First-principles data

rVV10 predicts that rhombohedral CdSrAsI in R-3m ((0001) biaxial strain, ε = -2%) (remark: without LO-TO splitting) has a highest Γ-point phonon frequency of 176 cm^-1. DFT (PBEsol) gives rhombohedral SnAg₂Ba in R-3m a bulk resistivity at room temperature of 37.4 μΩ-cm. MGGAC predicts that Pb5C3Ge2 in I-4m2 (remark: doubtful) has a DOS near E_F (about ±0.2 eV) of 0.147 states/eV per atom. DFT-LDA gives trigonal BiSnIn₂Au in P3m1 a min. optical phonon freq. at Γ (imag. as negative) of 53.51 cm^-1. PET-OMAD-S (machine-learned potential) predicts that Ba2TlSbO6 in I4/m (at 12 GPa) has a min. optical phonon freq. at Γ (imag. as negative) of 67.42 cm^-1. DFT (PBEsol) predicts that Ti6In2O in Fm-3m has a polycrystalline longitudinal sound velocity of 5.848 km/s, a polycrystalline transverse sound velocity of 3.019 km/s and a Debye temperature Θ_D from the average sound velocity of 402.5 K. TASK gives orthorhombic Ga₂SrSe₂Te₂ in Cccm (fixed BaGa₂Se₂Te₂ cell) a calculated lowest direct bandgap of 2.030 eV. r2SCAN meta-GGA gives ScInAl2N4 in R-3m a unit-cell edge length a of 3.057 Å, a cell length c of 30.07 Å, a ρ of 5.520 g/cc, a ⟨d_NN⟩ of 2.127 Å, a shortest bond length from Al to its first coordination sphere of 2.083 Å and a distance from aluminum to the furthest atom in its first coordination sphere of 2.093 Å. r2SCAN+rVV10 predicts that Cd2MnS3 in P63mc (remark: not the ground state) has a directional harmonic mean hole mass ⟨1/m_h*⟩⁻¹ of 0.579 m_e and a maximum spin magnetic moment on a single atom of 4.419 Bohr magnetons. AM05 gives cubic ordered Mg₀.₇₅Zn₀.₂₅Te in P-43m ((111) biaxial strain, ε = +4.5%) a calculated lowest direct bandgap of 1.427 eV. PET-OMAD-S (machine-learned potential) predicts that monoclinic Cu₃AgIr in Cm ((001) biaxial strain, ε = +1.2%) has an E_strained − E_unstrained of 4.078 meV per atom and an average in-plane normal stress (+ tensile, − compressive) of 4.046 GPa. PET-OMAD-S (machine-learned potential) gives InRu2Al3 in P4/mmm (remark: doubtful: it relaxed to a cell whose proportions differ from the given one's by over 8%) an arithmetic mean of the Voigt and Reuss shear moduli of 35.29 GPa, a Young's modulus (Voigt–Reuss–Hill average) of 94.83 GPa, an elastic stiffness constant C11 of 257.8 GPa, an elastic stiffness constant C12 of 98.05 GPa, an elastic stiffness constant C13 of 68.38 GPa and an elastic stiffness constant C33 of 85.22 GPa. revM06 gives trigonal ZnGeS₂ in P3m1 (fixed ZnGeSe₂ cell) a calculated E_gap of 3.41 eV. revTPSS gives tetragonal RhLaGe in I4₁md (remark: doubtful: it includes the strain energy of another functional's geometry) a formation enthalpy of -0.86 eV/atom. DFT-LDA gives tetragonal Pt₃Fe in I4/mmm a DOS near E_F (about ±0.2 eV) of 1.232 states/eV per atom, a mean Fermi velocity ⟨v_F⟩ of 2.635 10⁵ m/s, a spin polarisation near the Fermi level of -10.24 % and a maximum spin magnetic moment on a single atom of 2.990 Bohr magnetons. Measurements on Pt3Fe (Pm-3m) find an ordered moment of 3.3 μB (for Fe). r2SCAN meta-GGA gives tetragonal AuRbH₃ in I4/mmm a formation enthalpy of -0.25 eV/atom. DFT (PBEsol) predicts that ZnSbS in Pmn21 has a volume per atom of 23.0 Å^3/atom. SevenNet-0 (machine-learned potential) predicts that tetragonal Al₄AgNi₂Ru in P4/mmm has an arithmetic mean of the Voigt and Reuss shear moduli of 33.68 GPa, a Young's modulus (Voigt–Reuss–Hill average) of 94.25 GPa, an elastic stiffness constant C11 of 220.0 GPa, an elastic stiffness constant C12 of 111.4 GPa, an elastic stiffness constant C13 of 140.5 GPa and an elastic stiffness constant C33 of 178.0 GPa. r2SCAN meta-GGA predicts that BaCd2AgZn in I4mm has a DOS near E_F (about ±0.2 eV) of 0.630 states/eV per atom. DFT (PBEsol) predicts that tetragonal ordered Mg₀.₂₅Hg₀.₅Zn₀.₂₅Te in I-42m has a formation enthalpy of -0.37 eV/atom. r2SCAN meta-GGA predicts that monoclinic ordered Al₁.₅Ga₀.₅SSe₂ in Cm has a static dielectric constant κ of 6.8. r2SCAN+rVV10 predicts that tetragonal NiLaSr₂ in P4mm has a volume per atom of 34.8 Å^3/atom. r2SCAN meta-GGA predicts that hexagonal ZnTi₃N₂ in P6₃/mmc has a unit-cell edge length a of 3.024 Å, a cell length c of 17.97 Å, a ρ of 5.530 g/cc and a ⟨d_NN⟩ of 2.182 Å. DFT (PBEsol) gives Sr2ZnGa3Al4 in P-4m2 (on the lattice of La2ZnGa3Al4) a bulk resistivity at room temperature of 22.8 μΩ-cm. HSE06+D3(BJ) gives rhombohedral ZrSSe in R-3m (fixed PtSSe cell) a calculated E_gap of 0.00 eV. In experiments on unstrained ZrSSe (alloy, P-3m1), the band gap is 1.32 eV (optical absorption). DFT (PBEsol) gives rhombohedral KCsO in R3m (remark: doubtful) a calculated lowest direct bandgap of 1.243 eV. RPA@r2SCAN gives Ta2GaC in R-3m a formation enthalpy of -0.50 eV/atom. DFT (PBEsol) predicts that MgGa2Se4 in P-42m has a volume per atom of 24.8 Å^3/atom. r2SCAN meta-GGA predicts that tetragonal Cu₄PtRuMg₂ in I4/mmm has a DOS near E_F (about ±0.2 eV) of 0.310 states/eV per atom, a spin polarisation near the Fermi level of -9.97 % and a maximum spin magnetic moment on a single atom of 0.983 Bohr magnetons. HSE06 hybrid DFT gives tetragonal IrZn₃ in I4/mmm a calculated E_gap of 0.00 eV. DFT (PBEsol) gives orthorhombic CuYC₂ in Amm2 a formation enthalpy of -0.09 eV/atom. DFT (PBEsol) predicts that Sr6Te2S3Se in C2 has a static dielectric constant κ of 13.1.